We ran rVV10 on triclinic C3H3N7O3 (P-1) ((100) biaxial strain, ε = +0.8%) and found that its cell volume per atom is 10.8 Å³/atom. Measurements on unstrained C3H3N7O3 (P-1) find a volume of 10.86 Å³/atom (150 K, diffraction).